Calculated properties

Formula; Symmetry; Theory; Calculated largest E_g near the Fermi energy [eV]; Calculated gap between the highest occupied and lowest unoccupied levels [eV]; lab value
SrPdF6; R-3; DFT (r2SCAN); 2.724; 2.724; -
wolframite-type scandium niobate; -; r2SCAN0; 6.312; 6.312; band gap = 4.8 eV (monoclinic wolframite-type, powder, UV-vis diffuse reflectance)